Computed values

1. Mg2RhNiSb2 (magnesium rhodium nickel antimonide) (Ibam, No. 72), (0 1 0) surface plane, 12.4 Å thick film: HISS calculated band-gap energy 0.00 eV
2. ordered Mg0.4Cd0.6Te (I-4m2, No. 119): r2SCAN meta-GGA calculated band-gap energy 1.81 eV [experimental value: Mg0.4Cd0.6Te (alloy, F-43m): band gap 2.35 eV (film, 5 K)]
3. Ti-W compound Ti3W4 (R-3m, No. 166), (0001) surface plane, 19.0 Å thick film: HSE06 hybrid DFT calculated band-gap energy 0.00 eV
4. (11-20) TiHf2SiC4 surface (P3m1, No. 156), 5.1 Å thick film: HSE06 hybrid DFT calculated band-gap energy 0.81 eV
5. Sr-Ca-Zn compound Sr5CaZn6 (Cmmm, No. 65): r2SCAN meta-GGA calculated band-gap energy 0.00 eV
6. Sr-Ca-Ir compound Sr2Ca6Ir (Fm-3m, No. 225): optB88-vdW calculated band-gap energy 0.00 eV
7. RbNaSe (rubidium sodium selenide) (P4/nmm, No. 129), (1 0 0) surface plane, 4.8 Å thick film: HSE06 hybrid DFT calculated band-gap energy 2.16 eV
8. K2NaNbO4 (potassium sodium niobium oxide) (I-4, No. 82): HSE06 hybrid DFT calculated band-gap energy 5.48 eV
9. TiNb2As (titanium niobium arsenide) (I-4, No. 82), (1 1 0) surface plane, 14.4 Å thick film: optB88-vdW calculated band-gap energy 0.00 eV
10. Be2CdSe3 (Cc): r2SCAN meta-GGA calculated band-gap energy 2.88 eV
11. MgSc2Pd3 (P4/mmm), (101) surface, 9.3 Å film: HSE06 hybrid DFT calculated band-gap energy 0.00 eV
12. antifluorite magnesium silicide: DFT (PBEsol) (remark: doubtful: the gap is so narrow that the bands may be crossed or inverted) calculated band-gap energy 0.11 eV [experimental value: band gap 0.8 eV (approximate value)]
13. Ti5WRu4 (P4/mmm), (101) surface, 9.0 Å film: HSE12 calculated band-gap energy 0.00 eV
14. MnPdTe2 (manganese palladium telluride) (R3m, No. 160), 2D sheet, 2 layers thick: HSE06 hybrid DFT calculated band-gap energy 0.00 eV
15. CaCuO2 (calcium copper oxide) (Cmmm, No. 65), (1 1 0) surface plane, 8.1 Å thick film: HISS calculated band-gap energy 0.00 eV [experimental value: bulk CaCuO2 (P4/mmm): band gap 1.5 eV]
16. Sc-Rh-Ni-Ga compound Sc4Rh2NiGa (R-3m, No. 166), (10-10) surface plane, 5.2 Å thick film: HSE06 hybrid DFT calculated band-gap energy 0.00 eV